Calculated properties

| Compound | Space group | System | Theory | Average volume per atom [A^3/atom] | observed |
|---|---|---|---|---|---|
| Li2PtIn | F-43m | - | PET-OMAD-S (machine-learned potential) | 16 | - |
| rhombohedral BiFeO3 | R3c | - | DFT-PBE | 13 | volume = 12.46 Å³/atom (298 K, diffraction) |
| W5ZrN6 | P-31m | -1% uniaxial deformation along [1-100] | DFT-PBE | 10 | - |
| PbSnCa2O6 | Fm-3m | - | MACE-MPA-0+D3(BJ) (machine-learned potential) | 14 | - |